Computed values

r2SCAN+rVV10 run on Tl2Cu2ZrTe4 (space group C222) finished: cell volume per atom = 29.1 Å3/atom
HSE06 run on HO3PTl (space group P21/c) finished: theoretical Eg^dir = 4.38 eV
r2SCAN run on Cu4Si3Y (112) surface (space group P4/mmm) finished: specific surface energy = 1.41 J m-2
PBE0 run on K2Cd2Ge2O7 (space group P-31m) finished: theoretical Eg^dir = 4.68 eV, theoretical Eg (with SOC) = 4.38 eV, crystal density = 5.08 g/cm^3, energy above the convex hull of competing phases = 11 meV per atom
r2SCAN run on Gd7Ni2Te2 (space group Imm2) finished: cell volume per atom = 27.4 Å3/atom
r2SCAN run on Tc2ZnZr3 (space group P-3m1) finished: electrical resistivity of a square nanowire 8 nm wide at 300 K (r2SCAN) = 36.3 μΩ·cm
Boltzmann equation in r2SCAN+U run on vanadium(II) oxide (VO) (space group Pmmn) finished: wave-like tunneling fraction of the lattice thermal conductivity at 300 K from the Boltzmann transport equation with r2SCAN+U = 0.17 %, mode-averaged phonon linewidth normalized by frequency at 300 K in r2SCAN with a Hubbard U correction = 0.5 %
r2SCAN run on Sb2TeY3 (space group P-3m1) finished: magnetization M = 0.00 Bohr magnetons per atom
derived from AMSET without the carriers' screening of phonons (r2SCAN's bands fitted to HSE06's, with spin-orbit coupling), and from the phonons' Boltzmann equation (r2SCAN+rVV10) run on monoclinic perovskite bismuth scandium oxide finished: maximum n-type thermoelectric figure of merit at 300 K using the computed κL = 0.0153
r2SCAN+DMFT at 600 K with a fixed double counting run on FeSi2Ti2 (space group C2/m), double counting: fixed, kelvin: 600 finished: minimum of the magnetic-ion character at the VBM and at the CBM (DMFT, 0 if gapless or if the gap is set by a wide band) = 0.00 %
HSE06 run on CdCuGaS3 (space group C2221) finished: theoretical Eg^dir = 1.93 eV
HSE06 run on La2O10Ti3Zn (space group I-4m2) finished: magnetization M = 0.00 Bohr magnetons per atom
r2SCAN+rVV10 run on Ba2Sn (011) surface (space group Pnma) finished: specific surface energy = 0.59 J m-2
r2SCAN run on AlCa2FeO3P (space group P4/nmm) finished: cell volume per atom = 12.8 Å3/atom
r2SCAN run on Bi3O12Sr5 (space group P-1) finished: magnetization M = 0.00 Bohr magnetons per atom
HSE06 run on Ca3CdO4 (space group Cmmm) finished: theoretical band gap Eg = 4.25 eV
r2SCANh run on B3Bi2K3O9 (space group P21/c) finished: magnetization M = 0.00 Bohr magnetons per atom
Meep, on r2SCAN+rVV10 run on Bi2F4O (space group C2/c), gap: own, wavelength: 193, period: 100, width: 30, height: 150 finished: wire-grid polarizer extinction ratio at 193 nm = 36.5 dB, transmission of the wire grid at 193 nm = 24 %
r2SCAN run on B2O6PbTi (space group R-3) finished: theoretical Kane energy at the minimum direct band gap = 0.00 eV
r2SCAN run on LaO4Y (space group Cm) finished: Debye-averaged speed of sound = 3.52 km/s, maximum speed of sound in any direction = 6.70 km/s, minimum sound velocity over all directions = 2.50 km/s, polycrystalline specific acoustic impedance ρv_L = 35.3 MRayl, κ_min (Cahill, 300 K) = 1.02 W/m-K
r2SCAN run on LuMoO4 (space group C2/c) finished: crystal density = 7.87 g/cm^3, energy above the convex hull of competing phases = 11 meV per atom, cohesive energy = 6.41 eV atom⁻¹
the bands' velocities (r2SCAN, with PBEsol's spin-orbit correction) run on hcp hafnium metal (space group P63/mmc) finished: r²SCAN intraband plasma frequency with spin-orbit coupling correction, if any = 4.10 eV
r2SCAN run on Co2Fe8Si (112) surface (space group C2/m) finished: E_vac − EF = 4.33 eV
r2SCAN run on Mn3Au11 (space group C2/m), (20-1) surface finished: specific surface energy = 1.20 J m-2
HSE06 run on LaO11Sr2Ta3 (space group Immm) finished: cell volume per atom = 14.3 Å3/atom [experiment: volume = 13.71 Å³/atom (diffraction)]
r2SCAN run on CaLaMnNbO6 (space group Pc) finished: magnetization M = 0.00 Bohr magnetons per atom
HSE06 run on FLi4O4V (space group P21), carriers: both finished: average effective mass of the heavier carrier (HSE06) = 15.41 m0
r2SCAN run on inverse perovskite InNTm3 (100) surface finished: specific surface energy = 1.26 J m-2
r2SCAN run on MgZnTi2O6 (space group R3) finished: κ_lat along the a axis at 300 K from the phonon Boltzmann equation in r2SCAN = 6.61 W/m-K, lattice thermal conductivity along the b axis at 300 K (BTE, r2SCAN) = 6.61 W/m-K, lattice thermal conductivity along the c axis at 300 K (BTE, r2SCAN) = 5.88 W/m-K, MFP below which phonons contribute 50% of κ_lat at 300 K (r²SCAN, BTE) = 50.1 nm, isotope-pure κph at T = 300 K, averaged over directions (BTE, r2SCAN) = 6.42 W/m-K, relative weight of four-phonon processes in the scattering of heat-conducting phonons at 300 K (r2SCAN Boltzmann transport) = 10.0 %
r2SCAN run on 2H-copper(I) aluminate (space group P63/mmc) finished: modulus of elasticity in shear = 89 GPa, E = 230 GPa
r2SCAN run on Au2O4Sr (101) surface (space group I41/a) (remark: may be polar) finished: specific surface energy = 1.54 J m-2
r2SCAN run on Pt4Rh5 (100) surface (space group I4/mmm) finished: specific surface energy = 2.35 J m-2